- pyrochlore Hg$_2$Nb$_2$O$_7$, -0.5% biaxial strain in the (001) plane: HSE06+D3(BJ)-ATM (remark: doubtful: it includes the strain energy of another functional's geometry) strain energy per atom -0.689 meV atom⁻¹
- ScAlN2 in P3m1, at 5 GPa: DFT (PBEsol) static relative permittivity 11.6
- Nb1 Ru2 Ta1 in No. 123, -1.5% biaxial strain in the (100) plane: PET-OMat-S (machine-learned potential) atomic volume 15.9 A^3/atom
- Al1 Cd1 F1 S2 in No. 123: DFT (PBEsol) C$_{33}$ 239.6 GPa, C$_{44}$ 26.84 GPa
- O1 Zn1, +0.75% biaxial strain in the (0001) plane: HSE06@PBE calculated bandgap 2.44 eV [measured: unstrained O1 Zn1 (P63mc): band gap 3.2 eV (300 K)]
- GeSe, sheet, +1.5% biaxial strain in its plane: DFT (LDA) conduction band minimum below the vacuum level 3.70 eV
- BaTiO3 in Amm2: SevenNet-0 (machine-learned potential) atomic volume 13.6 A^3/atom [measured: volume 12.85 Å³/atom (diffraction)]
- InGaS3 in R32, +1.6% biaxial strain in the (0001) plane: DFT (PBEsol) (remark: doubtful: the gap is so narrow that the bands may be inverted) m$_h$* (harmonic average over directions) 0.659 m_e
- Ge1 Pt2 Ru2 Si3 in No. 6: DFT (PBE) formation enthalpy -0.60 eV per atom
- N11 Na3 V6 in No. 100, -1% uniaxial strain along [100]: r2SCAN+D3(BJ) calculated bandgap 1.05 eV
- Pb1 Si1 in No. 225: PET-OMAD-S (machine-learned potential) formation enthalpy 0.49 eV per atom
- Ge2 Si4 V1 W2 in No. 12: PET-OMAD-S (machine-learned potential) G$_{VRH}$ 148.3 GPa, polycrystalline Young's modulus (Hill) 353.9 GPa, ν (Hill average) 0.193, speed of sound (longitudinal, polycrystalline) 6.522 km/s, polycrystalline shear wave velocity 4.024 km/s, Debye temperature from elastic constants 553.4 K
- 14H-SiC, -1.5% biaxial strain in the (10-10) plane: HSE06@PBE calculated bandgap 2.63 eV [measured: unstrained SiC (phase not stated): band gap 2.86 eV (indirect)]
- Mo1 P1 in No. 109, on the lattice of TaP: PET-OMat-S (machine-learned potential) G$_{VRH}$ 87.37 GPa, polycrystalline Young's modulus (Hill) 216.0 GPa, C$_{11}$ 248.6 GPa, C$_{12}$ 87.48 GPa, C$_{13}$ 83.37 GPa, C$_{33}$ 224.0 GPa
- Al2 La1 Lu1 O6 in No. 121, +2% biaxial strain in the (001) plane, other dimensions held: DFT (PBEsol) average nearest-neighbor distance 2.001 Å, distance from lutetium to the closest atom in its first coordination shell 2.269 Å, longest Lu bond length in the first coordination shell 2.269 Å
- Li2 S4 Sn1 Tl2 in No. 72: DFT (PBEsol) atomic volume 23.2 A^3/atom